1. L10 PdZn (P4/mmm): DFT-PBEsol lattice constant a 2.865 Å, lattice constant c 3.349 Å, density 10.38 g/cm³, mean distance to the nearest neighbour 2.628 Å [expt.: a = 2.899, c = 3.346 Å (diffraction)]
2. Li2ClF (P4/mmm): DFT-r2SCAN lattice constant a 3.343 Å, lattice constant c 4.600 Å, density 2.206 g/cm³, mean distance to the nearest neighbour 2.300 Å